First-principles data

When monoclinic InAlN2 (Cm, no. 8) is calculated with HSE06@PBE, the calculated VBM–CBM gap is 2.28 eV. In experiments on Al0.5In0.5N (alloy, wurtzite, P63mc), the optical gap is 2.56 eV (film, sputtered on sapphire, degenerate n-type 10^20-10^21 cm-3, Burstein-Moss shifted).

When ScIn3Al2N6 (Cm) is calculated with HSE03, the calculated VBM–CBM gap is 2.04 eV.

When the (11-20) trigonal magnesium germanium nitride surface (P3m1, no. 156) (16.0 Å thick layer) is calculated with PBE0@PBE, the calculated VBM–CBM gap is 2.54 eV. In the lab, MgGeN2 (Pna21) shows a band gap of 4.28 eV (film, optical transmittance).

When the (110) surface of CsRbGeF6 (F-43m) (12.7 Å film) is calculated with HSE06@PBE, the calculated VBM–CBM gap is 8.10 eV.

We ran HSE06@PBE on rhombohedral bismuth(III) telluride (R-3m, no. 166) and found that its calculated VBM–CBM gap is 0.53 eV. As measured, it has a band gap of 0.15 eV (rhombohedral tetradymite, spectroscopy).

When the (010) surface of Bi3SbSeTe5 (Cm) (8.6 Å film) is calculated with HSE06+D3(BJ), the calculated VBM–CBM gap is 1.46 eV.

We ran WC on the (11-20) 3R-calcium disilicide surface (R-3m, no. 166) (9.5 Å thick layer) and found that its calculated VBM–CBM gap is 0.00 eV. In the lab, bulk CaSi2 (3-layer polytype, R-3m) shows a band gap of 0 eV (metallic, no gap).

When rhombohedral Sn2STe (R-3m, no. 166) is calculated with SCAN, the calculated VBM–CBM gap is 0.00 eV.

When the (001) surface of PtPdTe4 (P21/c) (13.3 Å film) is calculated with HSE06 hybrid DFT, the calculated VBM–CBM gap is 0.00 eV.

When BN (F-43m) is calculated with revTPSS, the calculated VBM–CBM gap is 4.31 eV. Experimentally, BN (F-43m) has a band gap of 6.4 eV (cubic).

When the (100) orthorhombic Ga4AlP5 surface (Imm2, no. 44) (3.9 Å thick layer) is calculated with GGA-PBE, the calculated VBM–CBM gap is 2.00 eV.

We ran DFT-LDA on a sheet of Ge6TeS5 and found that its calculated VBM–CBM gap is 0.84 eV.

When SnSiO4 (Pmn21) is calculated with r2SCAN meta-GGA, the calculated VBM–CBM gap is 2.84 eV.

We ran PW91 on the (110) bcc tantalum metal surface (11.7 Å thick layer) and found that its calculated VBM–CBM gap is 0.00 eV. As measured, bulk Ta (Im-3m) has a band gap of 0 eV (a metal, no gap).

We ran PBE+D3(BJ) on a freestanding sheet of rhombohedral ScNbPS2 (R3m, no. 160) (3 monolayers) and found that its calculated VBM–CBM gap is 0.00 eV.

When a freestanding sheet of monoclinic Sn3GeSe4 (Cm, no. 8) (2 monolayers) is calculated with r2SCAN+rVV10 (remark: doubtful: the gap is so narrow that the bands may be crossed or inverted), the calculated VBM–CBM gap is 0.12 eV.

When a sheet of ZrSiTe (P4/nmm) (1 layer) is calculated with r2SCAN+D3(BJ), the calculated VBM–CBM gap is 0.00 eV.

When orthorhombic Mo2WSn6 (C222, no. 21) is calculated with HSE06@PBE, the calculated VBM–CBM gap is 0.52 eV.

We ran rev-vdW-DF2 on a sheet of HfNbS4 (P2/m) (4 layers) and found that its calculated VBM–CBM gap is 0.00 eV.

When monoclinic LiBi2NbO6 (Pm, no. 6) is calculated with HSEsol, the calculated VBM–CBM gap is 3.49 eV.

We ran revPBE on the (0001) hcp nickel surface (P63/mmc, no. 194) (18.4 Å thick layer) and found that its calculated VBM–CBM gap is 0.00 eV. Experimentally, bulk Ni (Fm-3m) has a band gap of 0 eV (a metal, no gap).

When the (001) surface of Pb2P2S7 (C2) (7.3 Å film) is calculated with HSE06@PBE, the calculated VBM–CBM gap is 2.98 eV.

We ran PBE0@PBE on the (010) monoclinic Ga3AlAs4 surface (Cm, no. 8) (5.9 Å thick layer) and found that its calculated VBM–CBM gap is 2.14 eV. As measured, Ga0.75Al0.25As (alloy, F-43m) has a band gap of 1.81 eV (film, 300 K, direct, reflectivity).

We ran HSE06@PBE on rhombohedral InGa3O6 (R3, no. 146) and found that its calculated VBM–CBM gap is 4.05 eV. Measurements on (In0.25Ga0.75)2O3 (alloy) find a band gap of 4.55 eV (film).

When the (010) MoPt2-type VPt2 surface (Immm, no. 71) (3.8 Å thick layer) is calculated with r2SCAN meta-GGA, the calculated VBM–CBM gap is 0.00 eV.

When monoclinic PdPtHgTe3 (C2/m, no. 12) is calculated with r2SCAN meta-GGA, the calculated VBM–CBM gap is 0.00 eV.

We ran DFT-LDA on CrZnTe2 (R-3m) (remark: not the ground state) and found that its calculated VBM–CBM gap is 0.00 eV.

We ran HSE03 on monoclinic Sn3SiO8 (C2/m, no. 12) and found that its calculated VBM–CBM gap is 2.90 eV.

We ran PBE0@PBE on a freestanding sheet of hexagonal gallium(II) sulfide (P63mc, no. 186) (1-layer) and found that its calculated VBM–CBM gap is 4.02 eV. Experiment gives GaS (hexagonal layered, P63/mmc) an optical gap of 3.02 eV (few layers, film, 2 layers, UV-visible absorption spectroscopy).

When a freestanding sheet of rhombohedral WSTe (R3m, no. 160) (2 monolayers) is calculated with DFT-LDA (remark: doubtful: the gap is so narrow that the bands may be crossed or inverted), the calculated VBM–CBM gap is 0.05 eV.

When orthorhombic Na2In3Sn3 (Pmmm, no. 47) is calculated with GGA-PBEsol, the calculated VBM–CBM gap is 0.00 eV.

We ran revPBE on a freestanding sheet of Ti2Mo2TeSe7 (remark: doubtful: the gap is so narrow that the bands may be crossed or inverted) and found that its calculated VBM–CBM gap is 0.06 eV.